Computed values

cobalt aluminide (CoAl) in Pm-3m, keeping the IrAl lattice by LAK -> calculated band gap 0.0 eV; vs measured: unstrained CoAl (Pm-3m): band gap 0 eV (metallic, no gap)
YIr2Si2 in I4/mmm by PBE -> calculated band gap 0.0 eV; vs measured: YIr2Si2 (P4/nmm): band gap 0 eV (a metal, no gap)
Mg4Ag3PdSb4 in P-43m by PET-OMAD-S (machine-learned potential) -> volume 22 Å³/atom
AlB2-type yttrium diboride, (0001)-plane biaxial strain: -1.2% by MACE-MPA-0 (machine-learned potential) -> energy relative to the unstrained cell 4.283 meV/atom, mean in-plane stress, positive in tension -4.845 GPa
In2AlP2As in I-4m2 by LDA -> volume 24 Å³/atom
B2 YZn in Pm-3m by PBEsol -> phonon-limited resistivity at 300 K 65 μΩ cm; vs measured: resistivity 30 μΩ cm (β' (ordered beta-brass type), single crystal, 298 K, approximate value)
zinc-blende ZnSe, (111)-plane biaxial strain: -1% by PBEsol -> volume 22 Å³/atom; vs measured: unstrained ZnSe (F-43m): volume 22.55 Å³/atom (diffraction)
BeMoO4 in F-43m by r²SCAN -> elastic Debye temperature 431.3 K
Ti2InC MAX phase, (0001)-plane biaxial strain: +1% by PET-OMat-S (machine-learned potential) -> volume 15 Å³/atom
tetragonal lanthanum dicarbide, (001)-plane biaxial strain: +2.4% by PBEsol -> volume 17 Å³/atom; vs measured: unstrained LaC2 (I4/mmm): volume 16.95 Å³/atom (diffraction)
purple plague (AuAl2) in Fm-3m by revPBE -> density of states within about 0.2 eV of the Fermi level 0.301 states/eV per atom, mean Fermi velocity 10.93 10⁵ m/s
antifluorite sodium sulfide in Fm-3m, external pressure of 2 GPa by GLLB-SC (remark: doubtful) -> hole mass (harmonic mean over directions) 1.348 m_e